Calculated properties

At the PET-OMat-S (machine-learned potential) level, BaSrSn (space group F-43m) (remark: without LO-TO splitting) shows an ω_max(Γ) of 97 1/cm.
According to r²SCAN+D3(BJ)-ATM, 2H-CuAlO2 (space group P63/mmc) (-1.2% biaxial strain in the (11-20) plane) (remark: without LO-TO splitting) has an ω_max(Γ) of 887 1/cm. In the lab, unstrained CuAlO2 (delafossite 3R, R-3m) shows a highest zone-centre phonon of 773 cm⁻¹ (powder, 300 K, Raman spectroscopy).
According to HSE06, NbMoCN (space group R3m) (under 5 GPa pressure) (remark: without LO-TO splitting) has an ω_max(Γ) of 744 1/cm.
According to r²SCAN+D3(BJ)-ATM, CaSnO₃ (space group Cmcm) (uniaxially strained by +2% along [100], zero transverse strain) (remark: without LO-TO splitting) has an ω_max(Γ) of 693 1/cm.
At the PET-MAD-S 1.6 (machine-learned potential) level, ordered In₀.₂₅Ga₀.₇₅Sb (space group R3m) (remark: without LO-TO splitting) shows an ω_max(Γ) of 217 1/cm.
According to PET-OMAD-S (machine-learned potential), In₂Al₂NP₃ (space group Pmm2) ([010] axis strained uniaxially by +1.5%) (remark: without LO-TO splitting) has an ω_max(Γ) of 619 1/cm.
At the r²SCAN+D3(BJ) level, Cs₂NaIrCl₆ (space group Fm-3m) (uniaxially strained by +1.6% along [110], zero transverse strain) (remark: without LO-TO splitting) shows an ω_max(Γ) of 329 1/cm.
At the r2SCAN level, Fr₂MoCuI₆ (space group Fm-3m) (remark: not the ground state; without LO-TO splitting) shows an ω_max(Γ) of 161 1/cm.